{"formula": "Cu3Ge4As7", "sg": "C2", "xc": "r²SCAN", "volume [Å³ per atom]": 22}
{"formula": "NaInTa2S4", "sg": "R-3m", "xc": "r2SCAN+rVV10", "volume [Å³ per atom]": 19}
{"formula": "MgCu2-type YPt2", "xc": "GGA-PBEsol", "volume [Å³ per atom]": 18, "experiment": "volume 18.34 Å³/atom (diffraction)"}
{"formula": "ThMo2Si2C", "sg": "P4/mmm", "xc": "r²SCAN", "volume [Å³ per atom]": 16}